Ca$_4$O$_3$F$_2$ (#12) | DFT-r2SCAN | computed smallest direct gap: 4.678 eV
MgCd$_3$STe$_3$ (#156), (11$\bar{2}$0) surface plane, film thickness 4.5 Å | DFT-r2SCAN | computed smallest direct gap: 2.889 eV
ScSe$_2$ (#12), (001) surface plane, film thickness 10.4 Å | DFT-HSE06 | computed smallest direct gap: 1.991 eV
Li$_2$SeI$_6$ (#148), nanosheet, thickness of 3 layers | HSE06+D3 | computed smallest direct gap: 2.552 eV
Ca$_2$MgAsSb (#36) | HSE12s+SOC | computed smallest direct gap: 1.664 eV
AgIBr$_2$ (#12), (100) surface plane, film thickness 7.4 Å | DFT-HSE06 | computed smallest direct gap: 1.813 eV
ThCu$_2$P$_2$ (#164), (11$\bar{2}$0) surface plane, film thickness 4.0 Å | DFT-HSE06 | computed smallest direct gap: 1.227 eV
MgBi$_2$Te$_4$ (#166) | rVV10 | computed smallest direct gap: 0.460 eV
Sr$_2$OTe (#63), (110) surface plane, film thickness 8.1 Å | r²SCAN+D3(BJ)-ATM | computed smallest direct gap: 2.529 eV
CdSnSb$_2$ (#122), (110) surface plane, film thickness 18.4 Å | DFT (LDA) (remark: doubtful: the gap is so narrow that the bands may be crossed or inverted) | computed smallest direct gap: 0.215 eV
ScAuSnS2Se (Cmcm), (010) surface, 7.0 Å film | DFT-PBEsol | computed smallest direct gap: 1.772 eV
W$_3$MoS$_8$ (#6), nanosheet, thickness 1 layer | rev-vdW-DF2 | computed smallest direct gap: 1.808 eV [lab value: Mo0.25W0.75S2 (alloy, P63/mmc): band gap = 2.27 eV (1 layer, 300 K, scanning tunnelling spectroscopy)]